{"compound": "Mg₂PbO₄", "space_group": "No. 227", "method": "DFT (r2SCAN)", "density [g/cm^3]": 6.369, "average nearest-neighbor distance [Å]": 2.077, "unit-cell parameter a [Å]": 8.737, "average Mg-site bond length (6 nearest neighbors) [Å]": 2.084}
{"compound": "Ga₅Sb₃N₆As₂", "space_group": "No. 156", "method": "DFT (PBEsol)", "density [g/cm^3]": 6.170, "average nearest-neighbor distance [Å]": 2.105, "unit-cell parameter a [Å]": 3.269, "c-axis length [Å]": 27.56, "avg. 1NN shell distance (Sb site) [Å]": 2.384}
{"compound": "ZrAl₂Ga", "space_group": "No. 139", "method": "DFT (r2SCAN)", "density [g/cm^3]": 5.112, "average nearest-neighbor distance [Å]": 2.765, "unit-cell parameter a [Å]": 3.911, "c-axis length [Å]": 9.128, "average Al-site bond length (12 nearest neighbors) [Å]": 2.925}
{"compound": "nisbite (NiSb₂)", "method": "DFT (r2SCAN)", "density [g/cm^3]": 7.924, "average nearest-neighbor distance [Å]": 2.539, "unit-cell parameter a [Å]": 5.183, "lattice parameter b [Å]": 6.308, "c-axis length [Å]": 3.874, "average Sb-site bond length (4 nearest neighbors) [Å]": 2.646, "experimental value": "density = 8 g/cm³ (nisbite, calculated from X-ray cell), a = 5.17, b = 6.31, c = 3.83 Å (on the paper's own axes)"}
{"compound": "AgYAl", "space_group": "No. 194", "method": "DFT (r2SCAN)", "density [g/cm^3]": 5.726, "average nearest-neighbor distance [Å]": 2.834, "unit-cell parameter a [Å]": 4.600, "c-axis length [Å]": 7.082, "average Ag-site bond length (3 nearest neighbors) [Å]": 2.656}
{"compound": "Ti3Se", "space_group": "R-3c", "method": "DFT (r2SCAN)", "density [g/cm^3]": 4.947, "average nearest-neighbor distance [Å]": 2.435, "unit-cell parameter a [Å]": 5.701, "c-axis length [Å]": 15.92, "average Se-site bond length (6 nearest neighbors) [Å]": 2.435}
{"compound": "rock-salt SrO", "space_group": "Fm-3m", "system": "+0.75% uniaxial strain along [001]", "method": "DFT (r2SCAN)", "density [g/cm^3]": 4.960, "average nearest-neighbor distance [Å]": 2.581, "minimum first-shell distance around Sr [Å]": 2.581, "longest Sr–X distance (X = first-shell neighbor) [Å]": 2.604, "mean transverse strain ε_trans [%]": -0.153, "experimental value": "unstrained SrO (rock salt, Fm-3m): density = 4.99 g/cm³ (300 K, X-ray density)"}
{"compound": "Tb₂Mn₃CoSi₄", "space_group": "No. 21", "method": "DFT (PBEsol)", "density [g/cm^3]": 7.334, "average nearest-neighbor distance [Å]": 2.434, "unit-cell parameter a [Å]": 5.465, "lattice parameter b [Å]": 9.923, "c-axis length [Å]": 5.461, "mean bond length at the Mn site for 4-fold coordination [Å]": 2.308}